DFT results

Q: What does LDA give for CrInO3 (R3c) (-2% biaxial strain in the (11-20) plane)?
A: The total magnetic moment per atom is 0.60 μ_B/atom.

Task: estimate the r²SCAN result for Nb2O5 (P2/m).
Answer: minimum first-shell distance around O 1.900 Å and longest O–neighbour distance in the first coordination sphere 2.228 Å

Q: What does PBE give for HfN6Zr5 (C2/m)?
A: The heat of formation is -1.76 eV atom⁻¹.

Q: What does PBEsol+D3(BJ) give for InSbSe2Te (R3m) (-1% biaxial strain in the (0001) plane)?
A: The strain energy per atom is 1.495 meV atom⁻¹ and the average in-plane stress (tensile positive) is -0.857 GPa.

Q: What does PW91 give for Al3Co4Fe (P4/mmm) (+2% biaxial strain in the (100) plane)?
A: The total magnetic moment per atom is 0.67 μ_B/atom.

Task: estimate the PBEsol result for Ag3CuAu2Sn2 (Amm2).
Answer: heat of formation -0.04 eV atom⁻¹

Task: estimate the LDA result for ordered W0.5Mo0.5SeTe (P21/m) (+2.25% uniaxial strain along [100], other dimensions held).
Answer: density of states N(E) averaged over approximately EF ± 0.4 eV 0.353 states/eV per atom

Q: What does SevenNet-0 (machine-learned potential) give for ordered K0.5Li0.5NbO3 (R32) (at 16 GPa)?
A: The mean atomic volume is 11.3 A^3/atom.

Task: estimate the PBE result for Li3VO4 (Pmn21) (+0.8% uniaxial strain along [010]).
Answer: strain energy per atom 0.133 meV atom⁻¹ and σ_uniaxial (tensile > 0) 0.697 GPa

Task: estimate the SevenNet-0 (machine-learned potential) result for ZrZn2Ge (P4/mmm).
Answer: Hill shear modulus 30.87 GPa, E_VRH 84.88 GPa, second-order elastic constant C11 170.0 GPa, second-order elastic constant C12 132.6 GPa, second-order elastic constant C13 87.10 GPa and second-order elastic constant C33 115.8 GPa

Experimentally, MnPt (P4/mmm) has a volume of 14.66 Å³/atom (diffraction).
Task: estimate the PBEsol result for B2 MnPt (remark: not the ground state).
Answer: mean atomic volume 14.6 A^3/atom

Q: What does r²SCAN give for Ba2NbO6Ru (Pmmm) (remark: doubtful)?
A: The density of states N(E) averaged over approximately EF ± 0.2 eV is 0.193 states/eV per atom, the spin polarization P close to the Fermi level is -71.73 % and the largest local spin magnetic moment μ_spin is 0.921 Bohr magnetons.